{"compound": "CsK2InCl6", "space_group": "R3, no. 146", "method": "LDA", "remark": "doubtful", "directionally averaged hole effective mass (harmonic mean) [mₑ]": 4.828}
{"compound": "fluorite-type strontium chloride", "space_group": "Fm-3m, no. 225", "system": "uniaxial [110] strain of -1.6%", "method": "HISS+SOC", "computed smallest valence-to-conduction band gap at the same k-point [eV]": 7.434, "expt.": "unstrained SrCl2 (Fm-3m): band gap 7.5 eV (Cl K and L2)"}
{"compound": "ReRh3", "space_group": "P6_3/mmc, no. 194", "method": "AM05", "mean atomic volume [Å³ per atom]": 13.6}
{"compound": "GaBiS3", "space_group": "P2_1/m, no. 11", "method": "r²SCAN", "directionally averaged hole effective mass (harmonic mean) [mₑ]": 0.935, "maximum phonon frequency at Γ (simulation cell) [cm-1]": 343.7}
{"compound": "ordered Ba0.5Sr0.25Ca0.25O", "space_group": "P2/m, no. 10", "system": "shear strain of +5.4% between the [100] and [010] directions", "method": "PBEsol", "energy relative to the unstrained structure [meV atom⁻¹]": 7.041, "shearing stress [GPa]": 2.344}
{"compound": "PbCrF6", "space_group": "R-3, no. 148", "system": "at the lattice parameters of PbMoF6", "method": "SevenNet-0 (machine-learned potential)", "minimum optical phonon frequency ω_min at the Γ point (imaginary modes negative) [cm-1]": 45.08}
{"compound": "Mo2Ti3Mn", "space_group": "R-3m", "method": "SevenNet-l3i5 (machine-learned potential)", "mean atomic volume [Å³ per atom]": 15.4}
{"compound": "SiGe7", "space_group": "P-4m2", "method": "HSE06", "computed smallest valence-to-conduction band gap at the same k-point [eV]": 1.094}
{"compound": "TaAu5", "space_group": "C2/m, no. 12", "method": "r2SCAN-L", "mean density of states in a window of roughly ±0.2 eV centred on E_F [states/eV per atom]": 0.449}
{"compound": "SrMgZnAl2", "space_group": "Imm2, no. 44", "method": "r²SCAN", "mean density of states in a window of roughly ±0.2 eV centred on E_F [states/eV per atom]": 0.365, "polarization-averaged intraband plasma energy [eV]": 5.113, "direction-averaged ρλ [10⁻¹⁶ Ω m²]": 15.49}
{"compound": "TaWS2Se2", "space_group": "P3m1, no. 156", "system": "biaxially strained by +1% in the (0001) plane", "method": "rVV10", "minimum optical phonon frequency ω_min at the Γ point (imaginary modes negative) [cm-1]": 18.97}
{"compound": "ordered Cd0.2Hg0.4Zn0.4S", "space_group": "Imm2, no. 44", "method": "Stillinger-Weber (force field)", "remark": "without LO-TO splitting", "maximum zone-center phonon frequency (no LO-TO splitting) [cm-1]": 449}
{"compound": "MnAu5", "space_group": "Cmmm, no. 65", "method": "r2SCAN+SOC", "net magnetization [Bohr magnetons per atom]": 0.76}
{"compound": "LiAgIn2S4", "space_group": "I-4, no. 82", "method": "HSE06", "computed band gap [eV]": 2.41}
{"compound": "SrZn3Si", "space_group": "I4mm, no. 107", "method": "BLYP", "mean atomic volume [Å³ per atom]": 20.8}
{"compound": "Ag3TlTiS4", "space_group": "P-43m", "method": "vdW-DF3-opt2", "ΔH_f [eV/atom]": -0.62}
{"compound": "sanmartinite (zinc tungstate)", "system": "uniaxial [010] strain of -2%", "method": "AM05", "energy relative to the unstrained structure [meV atom⁻¹]": 1.803, "uniaxial stress (tension positive) [GPa]": -2.775}
{"compound": "CaAsS3", "space_group": "R-3, no. 148", "method": "PET-OMAD-S+D3(BJ) (machine-learned potential)", "incompressibility [GPa]": 30}
{"compound": "Ge2BiSbSe5", "space_group": "Cm, no. 8", "method": "r²SCAN", "mean atomic volume [Å³ per atom]": 27.6}
{"compound": "KIrS2", "space_group": "R3m", "method": "PBEsol", "computed smallest valence-to-conduction band gap at the same k-point [eV]": 1.270}
{"compound": "B5N2P2As", "space_group": "Imm2, no. 44", "method": "EV93", "computed smallest valence-to-conduction band gap at the same k-point [eV]": 0.976}
{"compound": "LiCaP", "space_group": "P4/nmm, no. 129", "method": "PBEsol", "Voigt–Reuss–Hill shear modulus [GPa]": 40.28, "VRH-averaged elastic modulus E [GPa]": 96.31, "stiffness matrix element C11 [GPa]": 120.3, "stiffness matrix element C12 [GPa]": 16.78, "stiffness matrix element C13 [GPa]": 34.44}
{"compound": "Hf4NbMoC6", "space_group": "C2/m, no. 12", "method": "PBEsol", "mean atomic volume [Å³ per atom]": 11.6}
{"compound": "InAl2As2Sb", "space_group": "P3m1, no. 156", "method": "PBEsol+D3(BJ)", "mean atomic volume [Å³ per atom]": 25.8}
{"compound": "ordered Al0.5In0.5N", "space_group": "P-4m2, no. 115", "system": "+3% [100] uniaxial strain, lateral dimensions fixed", "method": "r2SCAN+D3(BJ)", "energy relative to the unstrained structure [meV atom⁻¹]": 11.10, "uniaxial stress (tension positive) [GPa]": 9.091}
{"compound": "CsKBr2", "space_group": "R-3m", "method": "BLYP+D3", "Debye characteristic temperature from elastic data [K]": 142.9}
{"compound": "ordered Mg0.5Zn0.5TlF3", "space_group": "Fm-3m, no. 225", "method": "HISS+SOC", "CBM effective mass [mₑ]": 0.46}
{"compound": "Pb4Hg3S6Se", "space_group": "R3m, no. 160", "system": "pressure: 1 GPa", "method": "LDA+U", "computed band gap [eV]": 0.20}
{"compound": "ScPtCuIn", "space_group": "F-43m", "method": "optB88-vdW", "mean density of states in a window of roughly ±0.2 eV centred on E_F [states/eV per atom]": 0.547, "average Fermi velocity [10⁵ m/s]": 5.489}
{"compound": "HfRuAl2", "space_group": "F-43m, no. 216", "method": "PET-OMAD-S (machine-learned potential)", "ΔH_f [eV/atom]": -0.44}
{"compound": "ordered Mo0.375W0.625", "space_group": "Pmm2, no. 25", "method": "PET-OMAD-S (machine-learned potential)", "mean atomic volume [Å³ per atom]": 15.8}
{"compound": "RbSnInBr4Cl2", "space_group": "C2", "method": "HSE06", "CBM effective mass [mₑ]": 0.91}